DFT-PBEsol run on FeCr₃ (space group Cmcm) finished: theoretical bandgap energy = 0.0 eV
HISS+SOC run on C₆H₁₂N₂O₄Sn (space group C2/c) finished: theoretical bandgap energy = 5.7 eV
evGW@r2SCAN run on C₈H₂₆Al₂N₄ (space group P-1), at p = 6 GPa finished: theoretical bandgap energy = 6.8 eV
DSH run on AuAgK₂Se₂ (space group C2/m), at the lattice parameters of K₂AgAuS₂ finished: theoretical bandgap energy = 3.3 eV
DFT-HSE06 run on ordered Zn₀.₂Cd₀.₈S₀.₈Se₀.₂ (space group P1) finished: theoretical bandgap energy = 2.1 eV
SCAN run on Pb₃Ca (space group Pm-3m) finished: theoretical bandgap energy = 0.0 eV [experimental value: band gap 0 eV (L1_2, a metal, no gap)]
DFT-PBEsol run on Co₈Nb₃Sc (space group R3m) finished: theoretical bandgap energy = 0.0 eV
rVV10 run on C4H10F4PbS2 (space group P21/c) finished: theoretical bandgap energy = 2.2 eV
DFT-HSE06 run on PbLi₂Si (space group F-43m) finished: theoretical bandgap energy = 0.0 eV
DFT (LDA) run on FeMoTi₆ (space group I4/mmm), +2.25% uniaxial strain parallel to [001] finished: theoretical bandgap energy = 0.0 eV
MN12-SX run on ordered In₀.₂₅Al₀.₇₅P₀.₅Sb₀.₂₅As₀.₂₅ (space group Cm), (100) in-plane biaxial strain of +2%, no out-of-plane cell relaxation finished: theoretical bandgap energy = 1.2 eV
mBJ run on Ag2TeI6 (space group R-3) finished: theoretical bandgap energy = 1.8 eV
HISS run on IrSBr (space group Pmmn) finished: theoretical bandgap energy = 1.9 eV
r2SCAN+D4 run on Al₂CdC (space group P6₃/mmc), at the lattice parameters of GaAl₂C finished: theoretical bandgap energy = 0.0 eV
DFT-HSE06 run on RhNi2Cu2Al5 (space group P4mm), +0.5% biaxial strain in the (001) plane finished: theoretical bandgap energy = 0.0 eV
DFT (LDA) run on In₂Ni₂Au₇ (space group C2/m), at the lattice parameters of Au₇Ag₂In₂ finished: theoretical bandgap energy = 0.0 eV
DFT-r2SCAN run on RuMnV₄ (space group P4/mmm), under +3% shear between [100] and [001] finished: theoretical bandgap energy = 0.0 eV
TASK run on ordered FrNa₀.₅Li₀.₅Se (space group P-4m2), +3% uniaxial strain parallel to [100] finished: theoretical bandgap energy = 4.2 eV
DFT-r2SCAN run on CaMg5ZnCu (space group C2/c) finished: theoretical bandgap energy = 0.0 eV
DFT-r2SCAN run on Cu₈Ge (space group I4/mmm), (001) in-plane biaxial strain of +1%, no out-of-plane cell relaxation finished: theoretical bandgap energy = 0.0 eV
SOGGA run on tantalum(IV) oxide (space group Fmm2) finished: theoretical bandgap energy = 0.0 eV [experimental value: TaO2 (P42/mnm): band gap 0.3 eV (film, spectroscopic ellipsometry)]
BLYP run on VNbTi₂O₈ (space group Pmmm) finished: theoretical bandgap energy = 0.0 eV
DFT-r2SCAN run on SnTiSSe₃ (space group Cm), -1% (100) biaxial strain finished: theoretical bandgap energy = 0.0 eV
AM05 run on Al₂CoPt₂FeMn₂ (space group P-4m2) finished: theoretical bandgap energy = 0.0 eV